First-principles data

crystal & space group & lab value & functional & remark & result \\
\hline
La2Zr2O7 & Fd-3m & shear modulus = 94.2 GPa (pyrochlore, ceramic, 298 K, fully dense value, ultrasonic pulse-echo), Young's modulus = 236.2 GPa (polycrystal, 95.5% dense, pulse-echo), Poisson's ratio = 0.28 & vdW-DF2 & - & orientation-averaged shear modulus G 79.8 GPa; polycrystalline elastic modulus E 203 GPa; isotropic Poisson's ratio 0.271; single-crystal elastic constant C11 250 GPa; single-crystal elastic constant C12 96.3 GPa; single-crystal elastic constant C13 96.3 GPa \\
zinc-blende BAs & - & shear modulus = 128 GPa (zinc blende, single crystal, from measured elastic constants), Young's modulus = 388 GPa (cubic, single crystal), Poisson's ratio = 0.22 (cubic), C11 = 291 GPa (single crystal, 295 K, picosecond interferometry), C12 = 76 GPa (single crystal, 295 K, picosecond interferometry) & HSEsol & - & orientation-averaged shear modulus G 141 GPa; polycrystalline elastic modulus E 324 GPa; isotropic Poisson's ratio 0.143; single-crystal elastic constant C11 302 GPa; single-crystal elastic constant C12 75.5 GPa; single-crystal elastic constant C13 75.5 GPa \\
NaLiHSiB$_3$O$_8$ & P2$_1$/c & - & revPBE & - & orientation-averaged shear modulus G 33.3 GPa; polycrystalline elastic modulus E 80.9 GPa; isotropic Poisson's ratio 0.214; single-crystal elastic constant C11 113 GPa; single-crystal elastic constant C12 20.1 GPa; single-crystal elastic constant C13 8.1 GPa \\
B1 NaF & - & shear modulus = 31 GPa (polycrystal, 298 K), Young's modulus = 77 GPa (cubic, 293 K, polycrystal average from single-crystal data), Poisson's ratio = 0.236 (NaCl structure, polycrystal, 298 K, Voigt-Reuss-Hill average of single-crystal constants, from single-crystal elastic constants), C11 = 108.5 GPa (4.2 K), C12 = 23.8 GPa (NaCl type, single crystal, 300 K, adiabatic) & DFT-HSE06 & - & orientation-averaged shear modulus G 32.6 GPa; polycrystalline elastic modulus E 80.2 GPa; isotropic Poisson's ratio 0.230; single-crystal elastic constant C11 102 GPa; single-crystal elastic constant C12 23.5 GPa; single-crystal elastic constant C13 23.5 GPa \\
magnesite (MgCO3) & R-3c & shear modulus = 68 GPa (magnesite, single crystal, 298 K, isotropic average), Young's modulus = 169.7 GPa (magnesite), C11 = 259 GPa (magnesite, 298 K), C12 = 75.6 GPa (magnesite), C13 = 58.8 GPa (magnesite), C33 = 156 GPa (magnesite) & DFT-r2SCAN & - & orientation-averaged shear modulus G 73.6 GPa; polycrystalline elastic modulus E 183 GPa; single-crystal elastic constant C11 276 GPa; single-crystal elastic constant C12 77.6 GPa; single-crystal elastic constant C13 62.2 GPa; single-crystal elastic constant C33 164 GPa \\
ZrSiO$_4$ & I4$_1$/amd & shear modulus = 98.5 GPa (zircon, 293 K, resonant ultrasound spectroscopy), Young's modulus = 172 GPa (zircon, approximate), Poisson's ratio = 0.25 (zircon, 298 K), C11 = 423 GPa (zircon), C12 = 69.7 GPa (zircon, single crystal, 298 K, nonmetamict), C13 = 154.2 GPa (zircon, single crystal, 298 K) & DFT-HSE06 & - & orientation-averaged shear modulus G 107 GPa; polycrystalline elastic modulus E 278 GPa; isotropic Poisson's ratio 0.296; single-crystal elastic constant C11 416 GPa; single-crystal elastic constant C12 66.3 GPa; single-crystal elastic constant C13 156 GPa \\
CsCl-type CsBr & Pm-3m & shear modulus = 8.84 GPa (CsCl structure, 293 K, Hill average of single-crystal constants, ultrasonic pulse), Young's modulus = 22.39 GPa (CsCl structure, polycrystal, 298 K, Voigt-Reuss-Hill average of single-crystal constants, from single-crystal elastic constants), Poisson's ratio = 0.26 (cubic, 293 K, polycrystal average from single-crystal data), C11 = 30.8 GPa (CsCl structure, 298 K, adiabatic), C12 = 8.07 GPa (CsCl type, single crystal, 298 K, adiabatic) & revPBE & - & orientation-averaged shear modulus G 3.95 GPa; polycrystalline elastic modulus E 10.3 GPa; isotropic Poisson's ratio 0.303; single-crystal elastic constant C11 22.3 GPa; single-crystal elastic constant C12 1.9 GPa; single-crystal elastic constant C13 1.9 GPa \\
EuB$_6$ & Pm$\bar{3}$m & C11 = 415 GPa (single crystal, 200 K, ultrasonic), C12 = 42 GPa (single crystal, 200 K, ultrasonic) & rev-vdW-DF2 & - & orientation-averaged shear modulus G 107 GPa; polycrystalline elastic modulus E 263 GPa; isotropic Poisson's ratio 0.222; single-crystal elastic constant C11 445 GPa; single-crystal elastic constant C12 14.1 GPa; single-crystal elastic constant C13 14.1 GPa \\
antifluorite Mg$_2$Sn & - & shear modulus = 34.2 GPa (single crystal, isotropic average of measured single-crystal elastic constants), C11 = 82.4 GPa (sound velocities), C12 = 20.8 GPa & vdW-DF-cx & - & orientation-averaged shear modulus G 30.7 GPa; polycrystalline elastic modulus E 74.2 GPa; isotropic Poisson's ratio 0.209; single-crystal elastic constant C11 77.7 GPa; single-crystal elastic constant C12 25.0 GPa; single-crystal elastic constant C13 25.0 GPa \\
Mn$_3$O$_4$ & I4$_1$/amd & - & HSE06+D3 & D3 may have made this false & orientation-averaged shear modulus G 52.0 GPa; polycrystalline elastic modulus E 140 GPa; isotropic Poisson's ratio 0.346; single-crystal elastic constant C11 289 GPa; single-crystal elastic constant C12 87.0 GPa; single-crystal elastic constant C13 113 GPa \\
body-centered cubic K & - & shear modulus = 1.3 GPa (bcc), Young's modulus = 3.52 GPa, Poisson's ratio = 0.35 (bcc, polycrystal, derived from measured elastic moduli), C11 = 3.7 GPa (300 K), C12 = 3.3 GPa (single crystal) & BEEF-vdW & - & orientation-averaged shear modulus G 1.13 GPa; polycrystalline elastic modulus E 3.09 GPa; isotropic Poisson's ratio 0.366; single-crystal elastic constant C11 4.2 GPa; single-crystal elastic constant C12 3.7 GPa; single-crystal elastic constant C13 3.7 GPa \\
GdFe3(BO3)4 & R32 & - & revPBE+D3 & D3 may have made this false & orientation-averaged shear modulus G 48.2 GPa; polycrystalline elastic modulus E 131 GPa; isotropic Poisson's ratio 0.359; single-crystal elastic constant C11 286 GPa; single-crystal elastic constant C12 165 GPa; single-crystal elastic constant C13 93.5 GPa \\